Computed values

crystal, symmetry, system, method, remark, result, experiment
hexagonal ZrN, "P63/mmc, no. 194", -, PET-OMat-S (machine-learned potential), -, cell volume per atom 12.4 Å³/atom, ZrN (Fm-3m): volume 11.99 Å³/atom (diffraction)
tetragonal In5Fe, "I4/mcm, no. 140", -, HSE12, doubtful, cell volume per atom 24.1 Å³/atom, -
rhombohedral GaCuSi2O6, "R3, no. 146", external pressure of 20 GPa, B3PW91, -, calculated direct band gap 3.735 eV, -
Hf4N3, C2/m, -3% biaxial strain in the (001) plane, SG4, -, density of states N(E) averaged over approximately E_F ± 0.2 eV 0.307 states/eV per atom; E_strained − E_unstrained 34.62 meV atom⁻¹; half-trace of the in-plane stress tensor (compression negative) -14.90 GPa, -
orthorhombic SnCdPbTe3, "Imm2, no. 44", -, MVS, -, density of states N(E) averaged over approximately E_F ± 0.2 eV 0.044 states/eV per atom, -
orthorhombic Hf13Ba2O22, "Cmce, no. 64", -, DFT (r2SCAN), -, "calculated density 10.07 g cm⁻³; nearest-neighbor distance averaged over all atoms 2.141 angstrom; unit-cell edge length a 12.39 angstrom; unit cell dimension b 10.73 angstrom; c-axis lattice parameter 14.61 angstrom; ⟨d_NN⟩ (Hf site, 6-fold coordination) 2.172 angstrom", -
trigonal GeSeO, "P31, no. 144", -, TASK, -, calculated electronic band gap 2.55 eV, -
rhombohedral Zn5CdS6, "R3, no. 146", +4.5% uniaxial deformation along [11-20], PET-OMat-S+D3(BJ) (machine-learned potential), -, cell volume per atom 20.7 Å³/atom, -